Compound  Symmetry  System  Method  Remark  Result  measured
trititanium aluminide  Pm-3n, #223  Hg substituting for Al, 1 in 8  PBEsol  -  density of states within about 0.4 eV of the Fermi level 1.353 states/eV per atom  -
Sr2PdIn2Sn4  I4/mmm, #139  -  PBEsol  -  volume 26.5 Å³/atom  -
Ge2Bi2S2Te3  R3m, #160  P substituting for S (next to 3 Bi), 1 in 8  rVV10  doubtful: the moment doesn't fit the electron count, so bands are partly filled on this k-mesh  computed widest gap near the Fermi level 0.339 eV; computed gap between filled and empty levels 0.000 eV  -
(010) TaNi4Ga surface  C2/m, #12  7.8 Å film  HSEsol  -  computed band gap 0.00 eV  -
ordered Hf1.5Zr1.5NbN4  C2/m, #12  -  r2SCAN  -  density of states within about 0.4 eV of the Fermi level 0.314 states/eV per atom  -
V7Co  I4/mmm  -  MACE-MPA-0 (machine-learned potential)  -  elastic constant C44 45.78 GPa; Poisson's ratio (Hill average) 0.378; longitudinal speed of sound in a polycrystal 6.457 km/s; transverse speed of sound in a polycrystal 2.857 km/s; elastic Debye temperature 408.6 K  -
Pt6Ni2Al  -  (001) film, about 8 Å thick (on the ordered crystal's own axes)  LDA  -  magnetic moment 0.00 μB/atom  -
FeRu2Ir8  Cm, #8  -  MACE-MPA-0 (machine-learned potential)  not the ground state  volume 14.2 Å³/atom  -
ordered ReS1.5Te0.5  P-1, #2  -  r2SCAN+D3(BJ)  -  lattice constant a 6.487 Å; lattice constant b 6.633 Å; lattice constant c 6.676 Å  -
Au8Cu4Bi  C2/m, #12  Ag substituting for Au (14-fold site), 1 in 16  PBEsol  -  density of states within about 0.4 eV of the Fermi level 0.360 states/eV per atom  -
KRhTe2  R3m, #160  Sn substituting for Rh, 1 in 7  r2SCAN  -  substitution energy 0.83 eV  -
ordered FeAsTe0.75Se0.25  P1, #1  -  HSE06  -  volume 17.1 Å³/atom  -
TiNb2  I4/mmm, #139  neutral Nb-on-Ti antisite defect, 27-atom cell  HSE06  -  density of states within about 0.4 eV of the Fermi level 1.270 states/eV per atom  -
(11-20) RbGaSbH surface  P3m1, #156  8.7 Å film  HSE06  -  electron affinity 2.40 eV  -
HfTe3  P21/m  Bi substituting for Hf, 1 in 8  optB88-vdW  -  density of states within about 0.4 eV of the Fermi level 0.354 states/eV per atom  -
NbAu2  P6/mmm, #191  Al substituting for Nb, 1 in 9  r2SCAN  -  lattice constant a 4.663 Å; lattice constant c 2.748 Å; mean distance from the doped site to its 14 nearest neighbours 2.996 Å; change in volume per atom 0.222 %  -
TiMn2Sb  Fm-3m, #225  -  PBEsol  -  elastic constant C12 147.5 GPa; elastic constant C44 123.4 GPa; largest spin moment on one atom 0.604 μB; Poisson's ratio (Hill average) 0.277; longitudinal speed of sound in a polycrystal 6.412 km/s; transverse speed of sound in a polycrystal 3.563 km/s  -
Nb3CN2  Immm, #71  -  WC  -  density of states within about 0.4 eV of the Fermi level 0.405 states/eV per atom  -
chalcopyrite ZnSiAs2  I-42d  Sb substituting for Zn, 1 in 16  PBEsol  -  computed widest gap near the Fermi level 0.230 eV; computed gap between filled and empty levels 0.000 eV  undoped ZnSiAs2 (I-42d): band gap 1.7 eV
Ag3Cu2Al2  R3m, #160  Fe substituting for Cu (next to 6 Ag and 6 Cu), 1 in 8  r2SCAN  -  substitution energy 0.74 eV  -
Mg2PtPd3  Cmmm, #65  -  PET-OMAD-S (machine-learned potential)  -  shear modulus (Hill average) 50.59 GPa; Young's modulus (Hill average) 135.1 GPa; Poisson's ratio (Hill average) 0.336; longitudinal speed of sound in a polycrystal 4.462 km/s; transverse speed of sound in a polycrystal 2.219 km/s; elastic Debye temperature 299.5 K  -
(11-20) ordered Cs0.5K0.5CdSb surface  P-3m1, #164  7.2 Å film  HISS  -  computed band gap 1.18 eV  -
CuTa2O6  P-1  (001) surface, 11.9 Å film  rMS-RPBEl  not the ground state  ionization potential 5.10 eV  -
Tl6SI4  P4/mnc  neutral Tl vacancy (site 2 of 2), 44-atom cell, from the pure elements  PET-OMat-S (machine-learned potential)  -  formation energy 1.00 eV  -